| Compound | Symmetry | System | expt. | Functional | Remark | Result |
|---|---|---|---|---|---|---|
| AgIn | P4/mmm | +3.6% biaxial strain in the (001) plane, other dimensions held | - | LDA | - | mean distance to the closest neighbouring atom 3.035 Å; shortest bond length from In to its first coordination sphere 3.035 Å; longest center-to-vertex distance in the In coordination polyhedron 3.149 Å |
| rutile GeO₂ | - | - | band gap 4.68 eV (rutile, 10 K, optical absorption) | PBE | - | calculated band-gap energy 1.92 eV |
| Cd2MnO4 | Fmmm | at 2.5 GPa | - | PBEsol | - | longest center-to-vertex distance in the O coordination polyhedron 2.167 Å; relative volume change -1.355 % |
| WTaN₂ | Pmm2, no. 25 | (001)-plane biaxial strain: +0.75% | - | MACE-MPA-0 (machine-learned potential) | - | E(ε) − E(0) 2.498 meV atom⁻¹; average in-plane normal stress (+ tensile, − compressive) 5.106 GPa |
| RuTiBa₂O₆ | P4/mmm, no. 123 | - | - | MACE-MPA-0 (machine-learned potential) | - | min. optical phonon freq. at Γ (imag. as negative) -193.1 cm-1 |
| NbFeBa₂O₆ | P4/mmm, no. 123 | ordering with P4/mmm symmetry, 33% of pairs unlike | - | PBEsol | not the ground state | V/N 13.0 Å3/atom |
| ordered WSe₁.₅Te₀.₅ | P6̄m2, no. 187 | ordering with P3m1 symmetry, 9% of pairs unlike | - | vdW-DF-C09 | doubtful: it includes the strain energy of another functional's geometry | energy per atom referenced to the P3m1-ordered phase with 6% unlike pairs 0.980 meV atom⁻¹ |
| Ta₅W₃ | P2/m, no. 10 | - | - | PET-MAD-S 1.6 (machine-learned potential) | - | formation energy from the elements -0.07 eV per atom |
| Mo₃Ti₃C₅ | Cm, no. 8 | - | - | PBE | - | average DOS within approximately ±0.4 eV of the Fermi level 0.397 states/eV per atom |
| MnCrO₄ | P2₁/m, no. 11 | uniaxial strain ε = +1.6% along [001] | unstrained MnCrO4 (Cmcm): volume 12.84 Å³/atom (298 K, diffraction) | MACE-MPA-0 (machine-learned potential) | - | V/N 10.6 Å3/atom |
| B₄N₃P | P6̄m2, no. 187 | - | - | PET-MAD-S 1.6+D3(BJ) (machine-learned potential) | without LO-TO splitting | highest phonon wavenumber at q = 0 (without LO–TO splitting) 1695 cm-1 |
| Cd₄Mg₂S₃Se₃ | P3m1, no. 156 | - | - | WC | - | calculated band-gap energy 0.88 eV |
| Föppl-structure LiO | - | uniaxial strain ε = -0.5% along [112̄0] | - | PBEsol | - | mean lateral strain ε_lat 0.101 % |
| Sn₃TiMg₂O₁₀ | Cm, no. 8 | (001)-plane biaxial strain: +0.75% | - | LDA | - | longest center-to-vertex distance in the O coordination polyhedron 2.229 Å; perpendicular strain ε_⊥ along the (001) normal -0.512 % |
| CrFeNb2O8 | Imm2 | - | - | r2SCAN | - | magnetic moment per atom 0.17 μB per atom |
| Ru4Ge3Sn | R3 | - | - | PBEsol | - | calculated density 10.38 g/cm^3; mean distance to the closest neighbouring atom 2.493 Å; lattice parameter a 6.875 Å; unit-cell parameter c 8.684 Å; average Sn-site bond length (4 nearest neighbors) 2.593 Å |
| Ga₂InAs₃ | P3m1, no. 156 | (101̄0)-plane biaxial strain: +1.6% | - | PBEsol | - | V/N 25.0 Å3/atom |
| Zn₂PI | - | isolated sheet, cell parameters taken from Zn₂PBr | - | PBEsol | doubtful | VBM depth below vacuum 3.72 eV |
| Sn₃CuHf₅ | P6₃/mcm, no. 193 | - | - | PBEsol | - | calculated band-gap energy 0.00 eV |
| In₂CTe | R3̄m, no. 166 | - | - | PET-OMAD-S (machine-learned potential) | - | V/N 19.9 Å3/atom |
| ZrSiO₄ | Fmmm, no. 69 | - | ZrSiO4 (I41/amd): volume 10.94 Å³/atom (diffraction) | MACE-MPA-0 (machine-learned potential) | - | V/N 24.4 Å3/atom |
| ZnCdMg₄O₆ | P2/m, no. 10 | - | - | SevenNet-0+D3(BJ) (machine-learned potential) | - | V/N 10.1 Å3/atom |
| Ge3Si3N8 | P-6 | -1.2% biaxial strain in the (0001) plane | - | PET-OMAD-S (machine-learned potential) | - | E(ε) − E(0) 4.674 meV atom⁻¹; average in-plane normal stress (+ tensile, − compressive) -5.476 GPa |
| ZrPt | Pm-3m | - | volume 18.13 Å³/atom (diffraction) | PBE | - | V/N 18.8 Å3/atom |